Computed values

* rhombohedral AuSiAs (R3m, no. 160): r²SCAN shifted to the HSE06 gap refractive index at 589 nm (across c) 3.95, refractive index at 589 nm (along c) 4.08
* Ba2MnNpS6 (C2/m): r²SCAN shifted to the HSE06 gap refractive index at 589 nm (along b) 2.72, refractive index at 589 nm (at 5° from c) 2.69, refractive index at 589 nm (nearly perpendicular to the bc plane) 3.06
* SrMnCr2O8 (P-3m1): r²SCAN+U shifted to the HSE06 gap refractive index at 589 nm (across c) 2.34, refractive index at 589 nm (along c) 2.23
* orthorhombic NaMg₂IO₆ (Pnnm, no. 58): r²SCAN shifted to the HSE06 gap refractive index at 589 nm (along a) 1.78, refractive index at 589 nm (along b) 1.73, refractive index at 589 nm (along c) 1.76
* triclinic FeSi₄As₄ (P1, no. 1): r²SCAN shifted to the HSE06 gap refractive index at 589 nm (at 30° from c) 4.49, refractive index at 589 nm (at 32° from b) 4.59, refractive index at 589 nm (at 43° from a) 4.93
* monoclinic BeAs₂ (C2/c, no. 15): r²SCAN shifted to the HSE06 gap refractive index at 589 nm (nearly perpendicular to the ab plane) 3.77, refractive index at 589 nm (along b) 3.90, refractive index at 589 nm (at 6° from a) 3.90
* hexagonal La₃MgGaSe₇ (P6₃, no. 173): r²SCAN+rVV10 shifted to the HSE06 gap refractive index at 589 nm (across c) 2.86, refractive index at 589 nm (along c) 2.85
* monoclinic FeBO₃ (P2₁/c, no. 14): r²SCAN+U shifted to the HSE06 gap refractive index at 589 nm (at 4° from c) 1.84, refractive index at 589 nm (nearly perpendicular to the bc plane) 1.99, refractive index at 589 nm (along b) 2.03 [experiment: FeBO3 (R-3c): refractive index 2.101 (single crystal, at 1150 nm, in the basal plane, spectroscopic ellipsometry)]
* rhombohedral Y₂(CN₂)₃ (R3̄c, no. 167): r²SCAN shifted to the HSE06 gap refractive index at 589 nm (across c) 1.71, refractive index at 589 nm (along c) 2.33
* monoclinic BaSn₂O₃ (C2, no. 5): r²SCAN shifted to the HSE06 gap refractive index at 589 nm (along b) 2.37, refractive index at 589 nm (at 21° from c) 2.41, refractive index at 589 nm (at 23° from a) 2.49
* tetragonal ZnGeP₂ (P4̄m2, no. 115): r²SCAN shifted to the HSE06 gap refractive index at 589 nm (across c) 3.55, refractive index at 589 nm (along c) 3.60 [experiment: ZnGeP2 (I-42d): refractive index 3.15 (single crystal, along c); ZnGeP2 (chalcopyrite, I-42d): refractive index 3.07 (single crystal, at 10600 nm, in the basal plane)]
* triclinic PtC₄O₂N₂H₁₀Cl₂ (P1̄, no. 2): r²SCAN+rVV10 shifted to the HSE06 gap refractive index at 589 nm (nearly perpendicular to the bc plane) 1.72, refractive index at 589 nm (at 28° from c) 1.82, refractive index at 589 nm (at 15° from b) 1.94